Calculated properties

When Mo4S7Se [Cm] is calculated with GFN1-xTB (tight binding) (remark: doubtful: it relaxed to a cell whose proportions differ from the given one's by over 8%), the volume is 18.2 Å³ per atom.
When IrB2 [Pmmn] is calculated with PET-OMAD-S (machine-learned potential), the volume is 9.3 Å³ per atom.
We ran optB86b-vdW on Cs2PdH2 [I4/mmm] and found that its volume is 25.9 Å³ per atom.
When Mn2PdGe [P4/mmm] is calculated with PET-OMat-S (machine-learned potential), the volume is 13.9 Å³ per atom.
We ran SevenNet-0 (machine-learned potential) on Sr4Cd4SiGe3 [I4mm] and found that its volume is 26.8 Å³ per atom.
When bcc sulphur hexafluoride [Im-3m] (pressurized to 2 GPa) is calculated with rVV10 (remark: doubtful: two programs disagree under rVV10), the volume is 12.5 Å³ per atom. Experimentally, SF6 (C2/m) at ambient pressure has a volume of 12.64 Å³/atom (diffraction).
When barium titanium trisulfide [R-3c] is calculated with r2SCAN, the volume is 22.4 Å³ per atom. Experimentally, BaTiS3 (P63/mmc) has a volume of 22.92 Å³/atom (diffraction).
When Ca2MgO3 [Immm] is calculated with mBEEF, the volume is 12.6 Å³ per atom.
When Re3MoSe2Te6 [P3m1] is calculated with rVV10, the volume is 25.5 Å³ per atom.
We ran HSE03 on CaCu4In [F-43m] (+0.75% axial strain in the [001] direction) and found that its volume is 16.2 Å³ per atom.
When Pd2CuSn4 [R-3m] is calculated with r2SCAN, the volume is 20.8 Å³ per atom.
When Mg2KInS4 [I-42m] is calculated with PBEsol, the volume is 24.6 Å³ per atom.
When WAg8 [I4/mmm] is calculated with SevenNet-l3i5 (machine-learned potential), the volume is 18.0 Å³ per atom.
We ran HSE06 on HfTaPd10 [C2/m] and found that its volume is 15.4 Å³ per atom.
When Cu2La2Sb2N [I4/mmm] is calculated with mBEEF, the volume is 22.5 Å³ per atom.
When rocksalt silver(I) chloride [Fm-3m] (-0.8% axial strain in the [111] direction) is calculated with PBEsol, the volume is 20.2 Å³ per atom. When unstrained AgCl (Fm-3m) is measured, the volume is 21.33 Å³/atom (diffraction).
We ran mBEEF on BaPdSi3 [I4mm] and found that its volume is 19.6 Å³ per atom.
When LuTiSn [P4/nmm] is calculated with HISS, the volume is 22.9 Å³ per atom.
We ran r2SCAN on FePt2Rh [I-4m2] (pressurized to 4 GPa) and found that its volume is 14.1 Å³ per atom.
We ran r2SCAN on MgZnGaAl2 [I4mm] and found that its volume is 18.0 Å³ per atom.
We ran PBEsol on W4Si3Ge5 [Imm2] and found that its volume is 14.3 Å³ per atom.
We ran WC on L12 Ag3In (-0.5% axial strain in the [111] direction) (remark: doubtful: the k-mesh, or the interpolation on it, may be too coarse) and found that its volume is 18.0 Å³ per atom. In experiments on unstrained Ag3In (Pm-3m), the volume is 17.79 Å³/atom (diffraction).
We ran LDA on MgBe3Se3Te [Pmm2] and found that its volume is 19.7 Å³ per atom.
When TlCl2Br [Cm] (pressurized to 4.5 GPa) is calculated with SevenNet-l3i5+D3(BJ) (machine-learned potential), the volume is 24.8 Å³ per atom.